DFT results

Compound & Space group & Case & experimental value & Functional & Remark & Result \\
\hline
ordered HfSe$_{0.5}$Te$_{1.5}$ & P3m1 & Cl$_{\mathrm{Se}}$ center, 1 in every 4 substituted & - & PBE+D3(BJ) & - & ΔE$_{sub}$ -0.50 eV \\
GaSc$_5$N$_6$ & P$\bar{3}$m1 & C$_{\mathrm{N}}$ center (site 3 of 3), 16.7% C doping & - & r2SCAN meta-GGA & doubtful: the moment doesn't fit the electron count, so bands are partly filled on this k-mesh & total spin moment m$_s$ of the cell 0.723 Bohr magnetons; maximum site-projected spin moment 0.209 Bohr magnetons \\
2H delafossite CuInO$_2$ & - & - & CuInO2 (R-3m): volume = 13.60 Å³/atom (diffraction) & r2SCAN+rVV10 & - & volume per atom 13.5 A^3/atom \\
Al$_6$P$_4$SbAs(010) & Cm & 6.0 Å thick film & - & GGA-PBEsol & - & calculated band gap E$_g$ 0.00 eV \\
ordered MgSn$_{0.25}$Si$_{0.25}$Ge$_{0.5}$O$_3$ & P1 & - & - & TPSS & doubtful: it includes the strain energy of another functional's geometry & enthalpy of formation -2.17 eV per atom \\
Ga3PAsSb & P3m1 & (11-20) surface, 8.2 Å film & - & DFT-LDA & doubtful: it includes the strain energy of another functional's geometry & E$_{surf}$ 0.70 J m⁻² \\
HfSnS$_2$Se$_2$ & P3m1 & Sb$_{\mathrm{S}}$ center (next to 3 Hf), 1 in every 8 substituted & - & DFT-LDA & - & calculated E$_{gap}$ (HOMO-LUMO) 0.000 eV \\
Rb$_5$H$_4$Cl & I4/mmm & - & - & HSE06@PBE & - & calculated smallest direct gap 3.780 eV \\
InGaZnO4 & R3m & (11-20) surface, 8.3 Å film & - & DFT-LDA & - & IP 6.46 eV \\
Cu$_2$As(100) & P4/nmm & 7.5 Å thick film & - & GGA-PBEsol & - & E$_{surf}$ 1.04 J m⁻² \\
NaLiS2 & C2/m & - & - & PET-OMat-S (machine-learned potential) & without LO-TO splitting & ω$_{max}$(Γ) 462 cm-1 \\
cubic SrF2 & Fm-3m & (111) surface, 16.6 Å film & - & r2SCAN meta-GGA & - & electron affinity χ 0.83 eV \\
Al2PAs & R3m & neutral As interstitial, 52-atom cell, from the pure elements & - & r2SCAN meta-GGA & doubtful: it includes the strain energy of another functional's geometry & E$_{form}$ 3.97 eV \\
ordered InSe$_{0.5}$S$_{0.5}$ & Pmn2$_1$ & - & - & GGA-PBE & - & directionally averaged hole effective mass (harmonic mean) 0.621 m₀ \\
LuScPt$_2$Bi$_2$(11$\bar{2}$0) & R3m & 9.3 Å thick film & - & GGA-PBE & doubtful & DOS near E$_F$ (about ±0.2 eV) 0.153 states/eV per atom \\
CuPt-ordered GaAs$_{0.5}$Sb$_{0.5}$ & R3m & - & GaAs0.5Sb0.5 (alloy, F-43m): band gap = 0.81 eV & revPBE & - & calculated band gap E$_g$ 0.00 eV \\
SnSi4C5 & P3m1 & Al substituting for Sn, 1 in 4 & - & PET-MAD-S 1.6 (machine-learned potential) & - & ΔE$_{sub}$ -2.36 eV \\
SiO$_2$ & C2 & neutral Cu$_{\mathrm{i}}$ center, 36-atom supercell & undoped SiO2 (phase not stated): band gap = 9.0 eV (indirect) & r2SCAN meta-GGA & - & calculated largest eigenvalue gap in the neighborhood of the Fermi level 1.119 eV; calculated E$_{gap}$ (HOMO-LUMO) 0.602 eV \\
MnFeGe$_4$ & I422 & - & - & GGA-PBEsol & - & frequency of the lowest Γ-point optical mode (negative values denote imaginary frequencies) 142.6 cm-1 \\
NiCuZn$_2$(110) & Pmmm & 6.3 Å thick film & - & PET-OMat-S (machine-learned potential) & - & E$_{surf}$ 1.20 J m⁻² \\
HfTiS2Se2 & - & Bi substituting for Hf in a sheet, 25% Bi & - & DFT-LDA & - & DOS near E$_F$ (about ±0.4 eV) 0.179 states/eV per atom \\
ordered SrHf$_{0.5}$Zr$_{0.5}$O$_3$ & P2$_1$/c & - & - & MACE-MPA-0 (machine-learned potential) & - & bulk elastic modulus 152 GPa \\
PtNiGeSi(010) & P2$_1$/m & 5.3 Å thick film & - & GGA-PBE & - & vacuum work function 4.55 eV \\
FeAl & - & (110) film, approximately 8 Å thick, with Co on the outermost Al sites & - & r2SCAN meta-GGA & - & DOS near E$_F$ (about ±0.2 eV) 0.784 states/eV per atom; spin polarisation in the vicinity of the Fermi level -58.39 %; maximum site-projected spin moment 2.988 Bohr magnetons \\